formula & space group & system & functional & volume per atom [Å³/atom] & lab value \\
\hline
ZnGa2GeN4 & Pm & - & r2SCAN & 11.4 & - \\
MnTe & Cmc2₁, orthorhombic & uniaxial strain ε = +2.4% along [100] & PBE0-1/3 & 32.9 & unstrained MnTe (P63/mmc): volume 25.08 Å³/atom (diffraction) \\
GeMoCSn & P-4m2 & - & r2SCAN+rVV10 & 18.8 & - \\
alpha-W₂C & P-3m1, trigonal & - & r2SCAN & 12.5 & - \\